DFT results

CdZnTe2 [R3m] | PET-OMat-S (machine-learned potential) | formation enthalpy -0.5 eV/atom
ilmenite-type NaBiO3 | PET-MAD-S 1.6 (machine-learned potential) | atomic volume 14 Å³/atom; vs expt.: volume = 14.30 Å³/atom (diffraction)
In3AlGa2N6 [P31m, no. 157] | MACE-MPA-0 (machine-learned potential) | atomic volume 14 Å³/atom
TiIr3O8 [Cmmm, no. 65], +2% strain along the [001] axis, no transverse cell relaxation | PBEsol | calculated E_gap 0.0 eV
Sc3Y2GaN6 [R3] | HSE06 | calculated E_gap 2.4 eV
Pt2SSe3 [P3m1] | LDA | atomic volume 19 Å³/atom
InSe [I4/mcm, no. 140], at the lattice parameters of InTe | PBEsol | softest optical mode frequency at q = 0 (negative if unstable) -48.20 cm⁻¹
SnGa4Te7 [P-3m1, no. 164] | PBE+D3 | density of states within about 0.4 eV of the Fermi energy 0.428 states/eV per atom
TaSbS5 [I4mm, no. 107] | r2SCAN | crystallographic density Dx 3.210 g/cm^3 | average nearest-neighbor distance 2.359 angstrom | a-axis lattice constant 6.131 angstrom | cell parameter along the c axis 12.74 angstrom | mean bond length between the Sb site and its 5 nearest neighbours 2.911 angstrom
GaInN2 [R-3m, no. 166] | PBE | formation enthalpy 0.2 eV/atom
HfZr3O8 [Pmm2, no. 25], biaxially strained by +2.4% in the (100) plane, cell otherwise fixed | GLLB-SC | calculated smallest valence-to-conduction band gap at the same k-point 7.269 eV
TiO2 [Fd-3m], +1.2% biaxial strain in the (001) plane | LAK (remark: doubtful) | hole effective mass (harmonic mean over directions) 1.367 m_0; vs expt.: unstrained TiO2 (anatase, I41/amd): hole mass = 0.8 m_e